Computed values

| Crystal | Symmetry | System | observed | Functional | Volume [Å³ per atom] |
|---|---|---|---|---|---|
| cubic CaGeO3 perovskite | - | - | CaGeO3 (Pnma): volume = 10.32 Å³/atom (diffraction) | PET-MAD-S 1.6 (machine-learned potential) | 10.4 |
| LiAg5Sb2O8 | P-4 | - | - | r2SCAN meta-GGA | 14.7 |
| In5As4Sb | Imm2 | - | - | DFT-LDA | 28.6 |
| CdInGaSe2Te2 | C2 | under 4 GPa pressure | - | DFT (PBEsol) | 27.3 |